Simulation summary

Crystal & Space group & System & Method & Result & lab value \\
\hline
4H-S$_{2}$Sn & - & - & HSEsol & theoretical smallest direct gap 2.158 eV & S2Sn (CdI2 type, P-3m1): smallest direct gap 2.88 eV (single crystal, forbidden direct transitions, optical absorption) \\
MoReSe2S2 & - & sheet & DFT-r2SCAN & density of states within about 0.4 eV of the Fermi level 0.378 states/eV per atom & - \\
Au$_{2}$O$_{3}$ & Fdd2 & (010)-oriented surface, 9.6 Å film & DFT-PBEsol & electron affinity 6.3 eV & - \\
AlF$_{4}$Rb & P4/mbm & - & DFT-PBEsol & volume 14 Å³/atom & volume 13.84 Å³/atom (diffraction) \\